Calculated properties

Task: estimate the DFT (r2SCAN) result for intermetallic TiIr2In (#139) (on the lattice of HfIr2In).
Answer: mean distance to the nearest neighbour 2.816 Å and mean distance from the Ti site to its 12 nearest neighbours 2.895 Å

Task: estimate the SevenNet-l3i5 (machine-learned potential) result for BaAg2SiS2Te2 (#5) (+1.6% biaxial strain in the (001) plane).
Answer: energy relative to the unstrained cell 1.512 meV/atom and mean in-plane stress, positive in tension 0.525 GPa

Q: What does DFT-PBEsol give for ordered Cd0.375Hg0.25Zn0.375S (#156) (-2% biaxial strain in the (0001) plane)?
A: The volume is 22 Å³ per atom.

Task: estimate the DFT (r2SCAN) result for Ta2CdC (tantalum cadmium carbide) (#194).
Answer: volume 15 Å³ per atom

Q: What does DFT-PBEsol give for ordered PbGe0.5Sn0.5 (#166)?
A: The density of states within about 0.2 eV of the Fermi level is 0.210 states/eV per atom, the shear modulus (Hill average) is 15.46 GPa, the Young's modulus (Hill average) is 40.72 GPa, the elastic constant C11 is 60.22 GPa, the elastic constant C12 is 25.28 GPa and the elastic constant C13 is 24.68 GPa.

Q: What does DFT (r2SCAN) give for TaP (tantalum phosphide) (#109) (-0.8% uniaxial strain along [110])?
A: The lowest optical phonon at the zone centre (negative if imaginary) is 142.2 cm⁻¹.

Task: estimate the DFT-PBEsol result for AgCu2SbSe4 (#121).
Answer: volume 24 Å³ per atom

Q: What does DFT-PBEsol give for Ba3Ti2O7 (barium titanium oxide) (#42) (at 5 GPa)?
A: The computed smallest direct gap is 1.971 eV.

Task: estimate the DFT-PBEsol result for Ba2MgInZn2Ga4 (#21).
Answer: lowest optical phonon at the zone centre (negative if imaginary) 50.58 cm⁻¹

Task: estimate the DFT-PBEsol result for NaZnCdAlSe3S (P1).
Answer: mean electron effective mass 0.16 electron masses

Q: What does DFT (r2SCAN) give for VInAsF6 (P3) (remark: doubtful: two programs disagree under PBEsol)?
A: The volume is 20 Å³ per atom.

Task: estimate the SCAN0 result for AgZn2InSe4 (silver zinc indium selenide) (#121) (-1.5% biaxial strain in the (001) plane).
Answer: volume 25 Å³ per atom

Task: estimate the hybrid DFT (HSE06) result for intermetallic Ni2Cd3 (#164).
Answer: bulk modulus 87 GPa

Task: estimate the DFT-PBEsol result for V2InN (vanadium indium nitride) (#166).
Answer: bulk modulus 170 GPa

Task: estimate the rVV10 result for GeSb2S2Te2 (#160) (+1.2% shear strain between [11-20] and [0001]) (remark: without LO-TO splitting).
Answer: highest zone-center phonon frequency 232 cm⁻¹

Q: What does HSE06+D3 give for ICl3 (#2) (at 6 GPa)?
A: The lowest optical phonon at the zone centre (negative if imaginary) is 65.70 cm⁻¹.

Q: What does DFT (r2SCAN) give for ordered Mo0.25W0.75O3 (#6) (-0.8% biaxial strain in the (001) plane)?
A: The lowest optical phonon at the zone centre (negative if imaginary) is -77.03 cm⁻¹.

Task: estimate the PET-OMat-S (machine-learned potential) result for Sc4InAlN6 (scandium indium aluminum nitride) (#12).
Answer: shear modulus (Hill average) 127.2 GPa, Young's modulus (Hill average) 312.9 GPa, Poisson's ratio (Hill average) 0.230, longitudinal speed of sound in a polycrystal 8.544 km/s, transverse speed of sound in a polycrystal 5.059 km/s and elastic Debye temperature 743.6 K

Q: What does TM give for HfTi2Ga (P4/mmm) (remark: doubtful)?
A: The mean Fermi velocity is 2.160 10⁵ m/s.

Q: What does DFT (LDA) give for ScAlPAs (#160) (+0.5% biaxial strain in the (11-20) plane)?
A: The computed smallest direct gap is 1.354 eV.

In the lab, unstrained BaAg2Sn2 (I4/mmm) shows a volume of 26.26 Å³/atom (diffraction).
Task: estimate the hybrid DFT (HSE06) result for intermetallic BaAg2Sn2 (#139) (-0.75% biaxial strain in the (100) plane).
Answer: volume 27 Å³ per atom

Task: estimate the SCAN result for ordered BeMgS0.5Te1.5 (#115).
Answer: computed smallest direct gap 2.330 eV

Q: What does hybrid DFT (HSE06) give for Mg2Y2Cu2As3P (Cm)?
A: The computed smallest direct gap is 0.867 eV.

Q: What does rMS-RPBEl give for NbMoCN (R3m) (at 2.5 GPa)?
A: The density of states within about 0.2 eV of the Fermi level is 0.369 states/eV per atom and the mean Fermi velocity is 5.463 10⁵ m/s.

In the lab, LaCo4Ga (alloy, P6/mmm) shows an ordered moment of 1.2 μB (for Co, 293 K, neutron powder diffraction).
Task: estimate the hybrid DFT (HSE06) result for intermetallic LaCo4Ga (#65).
Answer: density of states within about 0.4 eV of the Fermi level 0.333 states/eV per atom, spin polarisation near the Fermi level 11.33 % and largest spin moment on one atom 2.170 μB

In the lab, unstrained CdSe (zincblende, F-43m) shows a band gap of 1.67 eV.
Task: estimate the r2SCAN+D3(BJ) result for zinc blende CdSe (-1% uniaxial strain along [110]).
Answer: computed band gap 1.0 eV

Task: estimate the MS0 result for RbSc2Br7 (Cmmm).
Answer: mean electron effective mass 1.25 electron masses

Q: What does DFT (LDA) give for CdI2-type SnSe2 (+4.5% uniaxial strain along [11-20], other dimensions held)?
A: The lowest optical phonon at the zone centre (negative if imaginary) is 124.4 cm⁻¹.

Q: What does DFT (LDA) give for RuGe (ruthenium germanide) (#221)?
A: The bulk modulus is 252 GPa.

Q: What does PET-OMAD-S (machine-learned potential) give for Al2B3P4As (#160)?
A: The formation energy is -0.2 eV per atom.

Q: What does DFT-PBEsol give for In2AlN2As (#156)?
A: The elastic constant C44 is 21.71 GPa, the Poisson's ratio (Hill average) is 0.366, the Vickers hardness (empirical estimate) is 4.504 GPa, the longitudinal speed of sound in a polycrystal is 4.960 km/s, the transverse speed of sound in a polycrystal is 2.280 km/s and the elastic Debye temperature is 295.5 K.

Task: estimate the HSE03 result for intermetallic Mn2Fe (#15).
Answer: density of states within about 0.2 eV of the Fermi level 0.592 states/eV per atom